Computed values

We ran DFT-r2SCAN on MnCo [No. 123] and found that its density of states at the Fermi level is 1.117 states/eV per atom, its average electron speed at the Fermi level is 3.484 10⁵ m/s, its DOS spin polarization near EF is 4.52 % and its maximum site-projected spin moment is 1.516 Bohr magnetons.
We ran GW (G0W0@LDA) on ordered Hf0.5Zr0.5O2 [No. 115] and found that its calculated smallest direct gap is 6.225 eV.
We ran PET-OMat-S (machine-learned potential) on TiW2MoSi8 [Cmmm] and found that its lowest ω_opt(Γ) (< 0 if imaginary) is 102.5 cm^-1.
When ordered In0.5Ga0.5P0.5As0.5 [No. 160] (biaxial ε∥ = -1%, (0001) plane) is calculated with DFT-PBE, the calculated smallest direct gap is 0.193 eV.
When ordered Hf0.5Ti0.5Si [No. 59] is calculated with MACE-MPA-0 (machine-learned potential), the enthalpy of formation is -0.50 eV atom⁻¹.
When HfTi3N4 [R-3m] (+2% uniaxial strain along [0001]) is calculated with DFT-r2SCAN, the a-axis lattice constant is 3.042 angstrom, the lattice constant c is 30.41 angstrom, the D_calc is 7.729 g/cm3, the mean nearest-neighbour (NN) spacing is 2.157 angstrom, the minimum first-shell coordination distance d_min of Ti is 2.141 angstrom and the maximum distance from Ti to its first-shell neighbors is 2.165 angstrom.
In the lab, unstrained CsLaNb2O7 (P4/mmm) shows a volume of 15.49 Å³/atom (296 K, diffraction). We ran DFT-PBEsol on CsLaNb2O7 [No. 123] (+1.5% [001] uniaxial strain) and found that its average volume per atom is 15.5 Å³ per atom.
When Pb2ZrTaO6 [P4/mmm] is calculated with MACE-MPA-0 (machine-learned potential) (remark: without LO-TO splitting), the highest-frequency Γ mode without LO–TO splitting is 602 cm^-1.
In experiments on SnO (P4/nmm), the volume is 17.48 Å³/atom (diffraction). We ran DFT (LDA) on stannous oxide (SnO) [No. 64] (Cmc21 symmetry before relaxation) and found that its average volume per atom is 16.5 Å³ per atom.
We ran DFT-PBE on ordered Mo0.75W0.25Si2 [No. 71] (biaxially strained by +1.5% in the (010) plane, cell otherwise fixed) and found that its near-Fermi-level density of states (DOS, window half-width ≈ 0.4 eV) is 0.130 states/eV per atom, its elastic strain energy is 9.055 meV per atom and its avg. in-plane stress (+ = tension) is 7.102 GPa.
When Mo4SSe7 [Pm] is calculated with r²SCAN+D3(BJ), the harmonic average of the effective mass of holes over crystal directions is 0.900 m₀.
We ran PBE+D3(BJ) on PbHgSeTe [No. 186] (biaxial ε∥ = +1.6%, (0001) plane) and found that its calculated bandgap energy is 0.42 eV.
When InGa4AlP6 [No. 146] (biaxial ε∥ = -1%, (0001) plane) is calculated with DFT-PBEsol, the a-axis lattice constant is 6.666 angstrom, the lattice constant c is 19.31 angstrom, the D_calc is 4.067 g/cm3, the mean nearest-neighbour (NN) spacing is 2.355 angstrom, the minimum first-shell coordination distance d_min of Ga is 2.327 angstrom and the maximum distance from Ga to its first-shell neighbors is 2.386 angstrom.
When MgZn7O8 [Pm] (-1.6% uniaxial strain along [010]) is calculated with DFT (LDA), the harmonic average of the effective mass of holes over crystal directions is 0.555 m₀.
We ran DFT-PBEsol on PdCoSi4 [P4/mmm] and found that its near-Fermi-level density of states (DOS, window half-width ≈ 0.2 eV) is 0.214 states/eV per atom.
We ran DFT-r2SCAN on Ti8CN3 [No. 21] (biaxial ε∥ = +3.6%, (001) plane) and found that its a-axis lattice constant is 6.095 angstrom, its unit cell dimension b is 9.209 angstrom, its lattice constant c is 5.730 angstrom, its D_calc is 4.511 g/cm3, its mean nearest-neighbour (NN) spacing is 2.099 angstrom and its minimum first-shell coordination distance d_min of C is 2.107 angstrom.
We ran rigid-ion Morse (force field) on Ba3ZrSn2O9 [No. 123] (at a pressure of 4 GPa) and found that its average volume per atom is 14.0 Å³ per atom.
When InGa4AlN6 [P3m1] is calculated with DFT-PBE, the conduction-band effective mass is 0.15 m₀.
When CoNi3Ge2Si2 [No. 6] (biaxial ε∥ = +0.5%, (001) plane) is calculated with rev-vdW-DF2, the near-Fermi-level density of states (DOS, window half-width ≈ 0.2 eV) is 0.281 states/eV per atom.
When ordered InAl0.5Ga0.5Se3 [No. 8] is calculated with DFT-PBE, the harmonic average of the effective mass of holes over crystal directions is 0.812 m₀.
We ran DFT-r2SCAN on ScInO3 [No. 155] and found that its a-axis lattice constant is 5.423 angstrom, its lattice constant c is 14.53 angstrom, its D_calc is 5.594 g/cm3, its mean nearest-neighbour (NN) spacing is 2.103 angstrom, its minimum first-shell coordination distance d_min of O is 2.081 angstrom and its maximum distance from O to its first-shell neighbors is 2.272 angstrom.
When NiAg [P-6m2] is calculated with DFT-PBEsol, the average electron speed at the Fermi level is 3.040 10⁵ m/s and the maximum site-projected spin moment is 0.286 Bohr magnetons.
We ran DFT-PBEsol on Sr2HfTiO6 [Amm2] and found that its average volume per atom is 13.0 Å³ per atom.
We ran rev-vdW-DF2 on KLiTe [P4/nmm] (+3% biaxial strain in the (001) plane, other dimensions held) and found that its calculated bandgap energy is 2.06 eV.
When V2GeO [No. 65] (at a pressure of 4 GPa) is calculated with DFT-PBEsol, the average volume per atom is 11.9 Å³ per atom.
We ran DFT-PBE on strontium diiodide (SrI2) [No. 225] and found that its ν (Hill average) is 0.357, its longitudinal sound velocity vl (polycrystalline) is 2.674 km s⁻¹, its vt (polycrystal) is 1.261 km s⁻¹ and its Debye temperature (elastic) is 120.0 K.
When ScGe2TaO6 [No. 25] is calculated with DFT-PBEsol, the enthalpy of formation is -2.29 eV atom⁻¹.
When a 2D sheet of MoReTe4 (uniaxial ε = +0.8% along the shortest lattice translation) is calculated with PET-OMAD-S (machine-learned potential), the elastic strain energy is 0.390 meV per atom and the 2D uniaxial stress σ (positive in tension) is 0.523 N/m.
We ran PET-OMat-S (machine-learned potential) on ordered In0.875Al0.125P0.375Sb0.625 [No. 156] and found that its enthalpy of formation is -0.11 eV atom⁻¹.
When Hf2ZrNbO8 [No. 25] (-1.2% [001] uniaxial strain) is calculated with DFT-PBEsol, the a-axis lattice constant is 3.561 angstrom, the unit cell dimension b is 3.561 angstrom, the lattice constant c is 10.07 angstrom, the D_calc is 8.701 g/cm3, the mean nearest-neighbour (NN) spacing is 2.062 angstrom and the minimum first-shell coordination distance d_min of Zr is 2.075 angstrom.
When ScGaO3 [C2/m] (+2.4% biaxial strain in the (010) plane, other dimensions held) is calculated with DFT-PBE, the mean nearest-neighbour (NN) spacing is 1.934 angstrom, the minimum first-shell coordination distance d_min of Ga is 1.887 angstrom and the maximum distance from Ga to its first-shell neighbors is 1.918 angstrom.
We ran DFT-PBEsol on strontium hafnium oxide (SrHfO3) [No. 74] (+0.5% [100] uniaxial strain) and found that its average volume per atom is 13.5 Å³ per atom.